1. Zr<sub>2</sub>TiGe<sub>6</sub> in #63: DFT-r2SCAN magnetization M 0.0 μB per atom
2. Sr<sub>2</sub>MnTiO<sub>6</sub> in #127: DFT-HSE06 calculated band-gap energy 1.8 eV
3. NaZr<sub>5</sub>N<sub>7</sub> in #63, (130)-oriented surface: DFT-r2SCAN surface formation energy 1.4 J/m^2
4. Co<sub>9</sub>Se<sub>6</sub>S<sub>2</sub> in #225, (110)-oriented surface: PET-MAD, on structures that it relaxed and DFT didn't (remark: on (110), N next to Co, H to S) MLIP activation barrier E<sub>a</sub> for NH<sub>3</sub> dissociation from the gas phase at MLIP-optimized geometries 1.06 eV, activation energy for NH<sub>3</sub>* dissociation (ML potential energies and geometries) 2.20 eV, transition-state energy for NH<sub>3</sub> dissociation (MLIP energies and geometries) 1.06 eV, machine-learned force field (MLFF) energy of side-by-side NH<sub>3</sub> dissociation products at MLFF-optimized geometries 0.77 eV
5. Li<sub>2</sub>MgSnSe<sub>4</sub> in #7: DFT-HSE06 calculated band-gap energy 2.9 eV; vs experiment: Li2MgSnSe4 (orthorhombic diamond-like, Pmn21): band gap = 2.62 eV (powder, 300 K, UV-vis-NIR diffuse reflectance)
6. Cs<sub>16</sub>W<sub>7</sub>O<sub>29</sub> in #6: DFT-r2SCAN crystal density 4.98 g/cm³, E<sub>compound</sub> − E<sub>competing</sub> phases 27 meV atom⁻¹, cohesive energy E<sub>c</sub> 5.16 eV/atom
7. BiSeI in #156: rev-vdW-DF2 magnetization M 0.0 μB per atom
8. Ge2WO2F6 in Pc, (11-2) surface: r2SCAN+rVV10 (remark: perhaps lowered by a distortion) surface formation energy 0.3 J/m^2
9. BiZnNbO6 in P-421m: DFT-r2SCAN magnetization M 0.0 μB per atom
10. Sr15AcCr15AtO64 in P-4: DFT-r2SCAN magnetization M 0.0 μB per atom
11. Al<sub>2</sub>O<sub>3</sub> in #15, ion: Cu, by: interstitial, directions: 1: PBEsol (on a learned potential's structures, which DFT didn't relax again where its forces were small, with any size correction from that potential's own relaxations) (remark: here with no correction for the supercell's size) copper interstitial migration energy along the most favorable pathway 3.13 eV
12. Rb2CaHgF6 in R3: DFT-r2SCAN volume per atom 20 A^3/atom
13. KBeAlTe<sub>3</sub> in #15: DFT-HSE06 calculated band-gap energy 2.9 eV
14. TaVO<sub>5</sub> in #62, (100)-oriented surface, slab: large: the study of adsorption in HSE06+D4 (starting from r2SCAN+rVV10's structures) ΔE_H* (HSE06+D4) -0.50 eV
15. LiLa<sub>3</sub>Mg<sub>2</sub>Ag<sub>3</sub>As<sub>6</sub> in #157, neutral lanthanum-site vacancy: DFT-r2SCAN M<sub>tot</sub>(with vacancy) − M<sub>tot</sub>(pristine) 0.00 μ_B
16. LaPd<sub>5</sub> in #191: DFT-r2SCAN volume per atom 18 A^3/atom; vs experiment: volume = 17.97 Å³/atom (diffraction)
17. wurtzite MgSe in P63mc: r2SCAN+rVV10 E<sub>form</sub> -1.5 eV/atom; vs experiment: MgSe (phase not stated): formation enthalpy = -272.9 kJ/mol
18. BaMg<sub>3</sub>CrO<sub>4</sub>(PO<sub>4</sub>)<sub>2</sub> in #147: DFT-HSE06 calculated band-gap energy 4.1 eV
19. zircon-type HfSiO<sub>4</sub>: an optimally tuned hybrid with spin-orbit coupling calculated band-gap energy 8.5 eV; vs experiment: HfSiO4 (amorphous): band gap = 6.0 eV
20. Ti5Ge3 in I4/mcm: DFT-PBEsol bulk modulus K 144 GPa
21. Er6Mg23 in Fm-3m: DFT-r2SCAN (remark: 4f moments left out) magnetization M 0.0 μB per atom
22. SbO(AsO4) in P212121: DFT-r2SCAN bulk modulus K 67 GPa
23. Pa<sub>3</sub>O in #71: DFT-r2SCAN E<sub>form</sub> -1.2 eV/atom
24. CsLa<sub>3</sub>Ni<sub>8</sub>Ge<sub>8</sub> in #13: DFT-r2SCAN average surface energy γ<sub>avg</sub> of the Wulff particle 0.64 J/m^2, fractional area of the dominant set of symmetry-equivalent faces on the Wulff polyhedron 62 %, flatness of the equilibrium crystal shape 3.42, elongation of the Wulff shape 1.02, Wadell sphericity of the Wulff polyhedron 0.72, formation energy of a 5 nm nanoparticle -0.439 eV/atom